Simulation summary

Mn₃GaC (Pm3̄m, No. 221) by r²SCAN → V/N 12.5 Å³ per atom; vs experimental value: volume 11.83 Å³/atom (diffraction)
Ir₂In₂B (Immm, No. 71), at 1.5 GPa by MACE-MPA-0 (machine-learned potential) → V/N 16.0 Å³ per atom
Nb₂W₂VC₅ (P3m1, No. 156) by OFR2 → V/N 10.6 Å³ per atom
CClF₃ (Cmc2₁, No. 36), at 6 GPa by rVV10 → V/N 12.1 Å³ per atom
ordered In₀.₂Ga₀.₆Al₀.₂N (R3m, No. 160), -0.8% isotropic strain within the (0001) plane by HISS → V/N 11.6 Å³ per atom
AsF₃ (Pna2₁, No. 33), at 3 GPa by rVV10 → V/N 13.4 Å³ per atom
YbIn2Sb2 (P-3m1) by HSE06 → V/N 31.6 Å³ per atom
In₂Al₂N₃P (Cm, No. 8), uniaxially strained by +1% along [001] by r2SCAN+D3(BJ)-ATM → V/N 15.0 Å³ per atom